LDA gives WMoAl10 in P312, #149 (at a pressure of 12 GPa) an average volume per atom of 13.8 Å³/atom. PBEsol gives GeSi5N8 in R-3m, #166 ((0001) biaxial strain, ε = -1%) an average volume per atom of 8.4 Å³/atom. PET-MAD-S 1.6 (machine-learned potential) gives Al3As2Sb in I-4m2, #119 an average volume per atom of 25.0 Å³/atom. PET-OMAD-S (machine-learned potential) predicts that TaNbC2 in P4/mmm has an average volume per atom of 11.0 Å³/atom. PBE gives Nb5Mn5Si6 in P31m, #157 an average volume per atom of 14.4 Å³/atom. WC predicts that cubic perovskite CsGeI3 has an average volume per atom of 40.7 Å³/atom. Experimentally, CsGeI3 (R3m) has a volume of 42.79 Å³/atom (293 K, diffraction). PBEsol predicts that Mg14CuMnO16 in P4/mmm, #123 ((001) biaxial strain, ε = -0.8%) has an average volume per atom of 9.3 Å³/atom. MACE-MPA-0 (machine-learned potential) predicts that fresnoite (Ba2TiSi2O8) ((001) biaxial strain, ε = +4.5%) has an average volume per atom of 16.0 Å³/atom. As measured, unstrained Ba2TiSi2O8 (P4bm) has a volume of 14.55 Å³/atom (diffraction). PBE gives vacancy-ordered double perovskite Rb2TeBr6 in Fm-3m, #225 an average volume per atom of 38.0 Å³/atom. PBE+D3(BJ) predicts that fcc Ag has an average volume per atom of 16.9 Å³/atom. Experiment gives Ag (Fm-3m) a volume of 16.87 Å³/atom (diffraction). PBE predicts that double perovskite Ba2CaIrO6 (uniaxial [001] strain of +2.4%) (remark: not the ground state) has an average volume per atom of 15.3 Å³/atom. In the lab, unstrained Ba2CaIrO6 (Fm-3m) shows a volume of 14.63 Å³/atom (298 K, diffraction). LDA gives Te-I ((10-10) biaxial strain, ε = -1%) an average volume per atom of 31.9 Å³/atom. Experiment gives unstrained Te (P3121) a volume of 33.99 Å³/atom (diffraction).